Crystal; Symmetry; Case; Method; Remark; Result; lab value
InAlN2; P4/mmm, no. 123; -; LAK; -; calculated VBM–CBM gap 1.92 eV; Al0.5In0.5N (alloy, wurtzite, P63mc): optical gap 2.56 eV (film, sputtered on sapphire, degenerate n-type 10^20-10^21 cm-3, Burstein-Moss shifted)
La2MoN2O2; P-6m2; at 5 GPa; PBEsol; -; average volume per atom 14.4 A^3/atom; -
Nb2Se5; I4/mmm, no. 139; -; MACE-MPA-0 (machine-learned potential); -; elastic modulus C44 4.82 GPa; -
SiSn; R-3m, no. 166; -; PET-OMat-S (machine-learned potential); without LO-TO splitting; maximum zone-center phonon frequency (no LO-TO splitting) 435 cm⁻¹; -
Li8NiSb3; P63/mcm; -; PBE; -; E_f -0.44 eV/atom; -
Cd5STe4; R3m, no. 160; uniaxial [11-20] strain of +0.8%; PBEsol; -; "a 4.496 Å; c lattice constant 55.03 Å; theoretical density 5.679 g/cm3; mean nearest-neighbour (NN) spacing 2.723 Å; minimum distance from Te to its nearest neighbors 2.786 Å; longest Te–neighbour distance in the first coordination sphere 2.814 Å"; -
Zr2WGe6; C222; +4.5% shear strain between [100] and [010]; PBEsol; -; "mean nearest-neighbour (NN) spacing 2.667 Å; minimum distance from Ge to its nearest neighbors 2.645 Å; longest Ge–neighbour distance in the first coordination sphere 2.998 Å"; -
Na2HfMoO6; R3; +1.5% uniaxial strain along [1-100], other dimensions held; PET-OMat-S (machine-learned potential); -; "strain energy Es 1.816 meV/atom; uniaxial stress (tension positive) 3.324 GPa"; -
CsCl-type ScRu; -; (001) in-plane biaxial strain of -1.5%; CHGNet 0.3.0 (machine-learned potential); -; lowest zone-centre optic mode frequency (negative when imaginary) 109.1 cm⁻¹; -
BiSb3Se6; R3m; -1.5% biaxial strain in the (0001) plane; PET-OMat-S+D3(BJ) (machine-learned potential); -; "strain energy Es 2.761 meV/atom; average of the two in-plane principal stresses (tension taken as positive) -1.062 GPa"; -
LaBCrO5; P31, no. 144; -; PBE+U; -; E_f -2.91 eV/atom; -
Cu2SnPd; P-6m2; -; PBE; -; "theoretical density 8.401 g/cm3; mean nearest-neighbour (NN) spacing 2.523 Å; a 4.051 Å; c lattice constant 4.898 Å; ⟨dNN⟩ (Pd site, 6-fold coordination) 2.630 Å"; -
ZrSnO4; Cmmm, no. 65; -; HSE06; -; calculated VBM–CBM gap 3.67 eV; -
AlBN2; P-4m2; +2% biaxial strain in the (100) plane, other dimensions held; PBE; -; "strain energy Es 13.10 meV/atom; average of the two in-plane principal stresses (tension taken as positive) 12.55 GPa"; -
Na3As-type Na3Sb; -; (11-20) in-plane biaxial strain of +2.4%; SevenNet-l3i5 (machine-learned potential); -; average volume per atom 30.8 A^3/atom; unstrained Na3Sb (P63/mmc): volume 29.48 Å³/atom (diffraction)
Hf2VN3; P2/m, no. 10; -; MACE-MPA-0 (machine-learned potential); -; average volume per atom 10.9 A^3/atom; -